Simulation summary

DFT (r2SCAN) gives ThGe(PO4)2 (space group P-1) an atomic volume of 12.8 Å3/atom.

DFT (r2SCAN) gives Dy8H (space group No. 164) an atomic volume of 28.4 Å3/atom.

an optimally tuned hybrid (PBE-based, with a spin-orbit correction) predicts that Cs2Sn2O3 (space group I213) has a calculated energy difference ΔE_g between the smallest direct and fundamental band gaps using the optimally tuned (OT) hybrid of 0.00 eV.

r2SCAN, averaged at 300 K gives TlSbF8 (space group No. 65) an average hole effective mass of 4.75 m0.

r2SCAN+rVV10 predicts that PbHfO4(100) surface (space group No. 65) has a surface formation energy of 1.12 J/m2.

DFT (r2SCAN) gives CsAu2Sn2(10-12) surface (space group No. 164) a surface formation energy of 0.39 J/m2.

DFT-PBE gives TaC on a 2.75 nm/0.5 nm HfO2/SiO2 gate dielectric (3 O-plane N, 4 contact-plane Ru) an ideal work of adhesion of 4.57 J/m2.

As measured, TiO2 (anatase, I41/amd) has a smallest direct gap of 3.5 eV. hybrid DFT (HSE06) gives ramsdellite TiO2 a calculated E_g^dir of 4.28 eV.

In the lab, Ba2OTe (P4/nmm) shows an optical gap of 2.93 eV (for light polarised perpendicular to c, at an unstated temperature, by optical absorption, on a thin flake of a single crystal). hybrid DFT (HSE06) predicts that Ba2OTe (space group No. 166) has a calculated energy gap of 1.73 eV.

DFT-PBE gives CaAu(210) surface (space group No. 221) a surface formation energy of 0.75 J/m2.

r2SCAN ΔSCF with a full core hole gives a −2% strained surface of NC–Si–CH2–Si–NH2 dimers a ΔBE(Si 2p, right atom) of 0.57 eV.

HSE (25% exact exchange, 33% in cubic BN) defect energies in mass action predicts that beryllium-doped BP with a dopant concentration of 10^19.6 cm⁻³, annealed at 600 °C after growth at 1050 °C, an anion share of 0.5 and a hydrogen partial pressure of 10^−1 bar (remark: in holes, at the solubility limit) has a log10 of the doping limit in cm⁻³ of 18.34.

As measured, Rb2TeBr6 (Fm-3m) has an optical gap of 2.0 eV (300 K, diffuse reflectance). hybrid DFT (HSE06) gives tetragonal Rb2TeBr6 (space group No. 87) a calculated energy gap of 2.54 eV.

In experiments on ThS2 (Pnma), the formation enthalpy is -626.3 kJ/mol (298 K). r2SCAN+rVV10 gives ThS2 (space group Fm-3m) an E_f of -2.32 eV/atom.

VASP (PBEsol with hybrid band edges) gives a crystal of WSe2 grown at anion share 0.6 and a temperature of 1100 °C, with tantalum doping of 10^19.4 per cm³ (remark: in holes, at the solubility limit) a log10 of the doping limit in cm⁻³ of 20.84.

r2SCAN+rVV10 predicts that Ba2Ni3N2(010) surface (space group No. 64) has a surface formation energy of 0.80 J/m2.

DFT (r2SCAN) gives Si: silicon with 4 C added, structure eb903f an energy relative to the starting structure of 0.49 eV.

DFT (r2SCAN) predicts that Mo3Ge4Si2 (space group No. 129) has a magnetic moment of 0.00 μ_B/atom.

r2SCAN+rVV10 predicts that the (10-3) surface of Y2CuO2I3 (space group P21/m) (remark: may be polar) has a surface formation energy of 0.50 J/m2.

r2SCAN+rVV10 predicts that GaHfTe (space group P4/nmm) has an E_f of -0.66 eV/atom.

Our DFT code (PBE, 216 sites) predicts that the negatively charged NV center in cubic SiC with one side C atom and strain components of +2%, +2% and 0% has a spin-Hamiltonian parameter D of 718.4 MHz, a transverse zero-field splitting E of 222 MHz and an isotropic part of the ¹³C hyperfine tensor at C1 of 47.6 MHz.

r2SCAN, from the elastic constants predicts that LiBeN (space group No. 129) has a v_L (polycrystal) of 10.43 km/s, a polycrystalline transverse sound velocity of 6.21 km/s and a Θ_D (elastic) of 1035 K.

GW (G0W0 from r2SCAN) predicts that AcGaO3 (space group No. 167) has a calculated energy gap of 5.33 eV.

DFT (r2SCAN) predicts that HgPbP14 (space group No. 62) has a density of 3.87 g/cm3 and a cohesive energy per atom of 3.23 eV/atom.

DFT (r2SCAN) gives KAc4As2Te3 (space group No. 166) an atomic volume of 37.2 Å3/atom.

Experimentally, SrCN2 (R-3m) has a volume of 17.12 Å³/atom (293 K, diffraction). r2SCAN+rVV10 predicts that α-SrCN2 has an atomic volume of 16.4 Å3/atom.

r2SCAN+rVV10 predicts that Rh2Pb3 (space group No. 164) has an atomic volume of 21.6 Å3/atom.

HSE06, with the vacuum from r2SCAN+rVV10 predicts that BeGa2Br4(10-1) surface (space group No. 4) (against: Si) has a HSE06 ionisation potential (IP) of 6.21 eV and an E_vac − E_C (HSE06) of 2.53 eV.

Our DFT code (PBE) gives TiN on nitride planes Al·Al·Al·Al·Al·Al·Al·Al·Ga·Ga on GaN at −1% strain, In in channel plane 7 (remark: planes in order from the GaN) a carrier density per unit area of 17.1 10¹²/cm², a mean energy barrier height of 1.73 eV, a buckling height of the least buckled nitride plane of 0.59 Å, a depth of the 2DEG of 14.5 Å and a subband splitting energy of 0.619 eV.

VASP (PBE-TS) gives zeolitic AlAsO4 (IZA code LAU) under 3 bar at 380 K (N2 containing 5% Cl2, depressurized to 0.02 bar) an adsorption working capacity of 0.332 mmol/g.

DFT (r2SCAN) gives the (0001) surface of PbZrW2S6 (space group P63/m) an ionization energy of 3.30 eV.

DFT (r2SCAN) gives HfAu2 (space group No. 139) an E_f of -0.60 eV/atom.